{"formula": "CoIrNi2Si4", "sg": "Pm, No. 6", "xc": "GFN1-xTB (tight binding)", "remark": "doubtful: it relaxed to a cell whose proportions differ from the given one's by over 8%", "incompressibility [GPa]": 124}
{"formula": "PdCu2O4", "sg": "I41/a, No. 88", "xc": "PET-MAD-S 1.6 (machine-learned potential)", "incompressibility [GPa]": 140}
{"formula": "gold(I) iodide (AuI)", "sg": "P42/ncm, No. 138", "xc": "optB88-vdW", "incompressibility [GPa]": 18, "experiment": "bulk modulus 18.1 GPa (295 K, synchrotron powder XRD in a diamond-anvil cell to 3.3 GPa)"}
{"formula": "NaAgHgTe2", "sg": "P-4m2, No. 115", "xc": "PET-OMAD-S (machine-learned potential)", "incompressibility [GPa]": 37}
{"formula": "tungsten (W)", "sg": "Im-3m, No. 229", "xc": "PBE", "incompressibility [GPa]": 305, "experiment": "bulk modulus 311.5 GPa (273 K, adiabatic, from single-crystal elastic constants)"}
{"formula": "Al3P2Sb", "sg": "P3m1, No. 156", "xc": "PBE", "incompressibility [GPa]": 67}
{"formula": "ordered GaP0.6As0.4", "sg": "Imm2, No. 44", "case": "using the In5P3As2 cell parameters", "xc": "PBEsol", "incompressibility [GPa]": 21}
{"formula": "Al7P3As4", "sg": "C2, No. 5", "xc": "SevenNet-l3i5 (machine-learned potential)", "incompressibility [GPa]": 77}
{"formula": "TiCr3N4", "sg": "Pm-3m, No. 221", "xc": "r2SCAN", "remark": "not the ground state", "incompressibility [GPa]": 275}
{"formula": "indium nitride (InN)", "sg": "P63/mmc, No. 194", "xc": "PBEsol", "incompressibility [GPa]": 166, "experiment": "InN (P63mc): bulk modulus 125.5 GPa (powder, x-ray diffraction in a diamond-anvil cell)"}
{"formula": "wurtzite aluminum nitride", "sg": "P63mc, No. 186", "xc": "PET-OMAD-S (machine-learned potential)", "incompressibility [GPa]": 193, "experiment": "bulk modulus 201 GPa"}
{"formula": "cubic perovskite CsHgF3", "xc": "PET-MAD-S 1.6 (machine-learned potential)", "incompressibility [GPa]": 58}
{"formula": "CuAu-I Ga0.5Al0.5As", "xc": "PBE", "incompressibility [GPa]": 64}
{"formula": "CaPbTi2O6", "sg": "Pmm2, No. 25", "xc": "MACE-MPA-0 (machine-learned potential)", "incompressibility [GPa]": 78}
{"formula": "TiSiC2", "sg": "P3m1, No. 156", "xc": "PET-OMAD-S (machine-learned potential)", "incompressibility [GPa]": 181}
{"formula": "CaMgAsBr", "sg": "Pmm2, No. 25", "xc": "PET-OMat-S (machine-learned potential)", "incompressibility [GPa]": 23}
{"formula": "CaZnO2", "sg": "P-6m2", "xc": "r2SCAN", "incompressibility [GPa]": 115}
{"formula": "TiPb2TaO6", "sg": "Pmm2", "xc": "PET-OMat-S (machine-learned potential)", "incompressibility [GPa]": 150}
{"formula": "ordered Hf0.25Zr0.75Si", "sg": "Pm, No. 6", "xc": "MACE-MPA-0 (machine-learned potential)", "incompressibility [GPa]": 149}
{"formula": "simple cubic bismuth", "xc": "LDA", "incompressibility [GPa]": 56, "experiment": "Bi (R-3m): bulk modulus 31 GPa (polycrystal)"}
{"formula": "Ga5NP3As", "sg": "Imm2", "xc": "r2SCAN", "incompressibility [GPa]": 96}
{"formula": "Ta3Nb4C7", "sg": "C2/m", "xc": "MACE-MPA-0 (machine-learned potential)", "incompressibility [GPa]": 353}
{"formula": "Cu2HgBr4", "sg": "I-42m, No. 121", "xc": "r2SCAN", "incompressibility [GPa]": 20}
{"formula": "Sr3NbRu2O9", "sg": "Cmmm, No. 65", "xc": "MACE-MPA-0 (machine-learned potential)", "incompressibility [GPa]": 154}